Calculated properties

- Co₂RhAl [P4/mmm, No. 123]: PET-OMat-S (machine-learned potential) (remark: without LO-TO splitting) highest optical phonon frequency at Γ 329 cm-1
- Al₅P₄Sb [I4̄, No. 82]: PBEsol (remark: without LO-TO splitting) highest optical phonon frequency at Γ 425 cm-1
- Zn₃Te₂Se [Immm, No. 71]: vdW-DF2 (remark: without LO-TO splitting) highest optical phonon frequency at Γ 102 cm-1
- TaVCSe2 [P3m1], on the lattice of TaNbCSe2: HSE06+D3(BJ) (remark: without LO-TO splitting) highest optical phonon frequency at Γ 566 cm-1
- InGaS2Se [Cm], +2.25% biaxial strain in the (001) plane, other dimensions held: PBEsol (remark: without LO-TO splitting) highest optical phonon frequency at Γ 314 cm-1
- Mg₃Cd₃Se₂Te₄ [P3m1, No. 156], under biaxial strain of -0.5% in the (0001) plane: PBEsol (remark: without LO-TO splitting) highest optical phonon frequency at Γ 300 cm-1
- SrMgBiH [P4/nmm, No. 129]: SevenNet-l3i5 (machine-learned potential) (remark: without LO-TO splitting) highest optical phonon frequency at Γ 819 cm-1
- hcp Ru [P63/mmc], -2% uniaxial strain along [1-100]: EAM (force field) (remark: without LO-TO splitting) highest optical phonon frequency at Γ 321 cm-1
- CdSnSe [P3m1]: HISS (remark: without LO-TO splitting) highest optical phonon frequency at Γ 141 cm-1
- PdSe2 [Pa-3]: r2SCAN (remark: without LO-TO splitting) highest optical phonon frequency at Γ 224 cm-1; vs experiment: PdSe2 (orthorhombic puckered pentagonal layered, Pbca): highest zone-centre phonon = 271.5 cm⁻¹ (300 K, Raman)
- BaAgZn₂ [Fm3̄m, No. 225]: MACE-MPA-0 (machine-learned potential) (remark: without LO-TO splitting) highest optical phonon frequency at Γ 125 cm-1
- ScTiCu₄GaAl [P4/mmm, No. 123]: PET-OMAD-S (machine-learned potential) (remark: without LO-TO splitting) highest optical phonon frequency at Γ 313 cm-1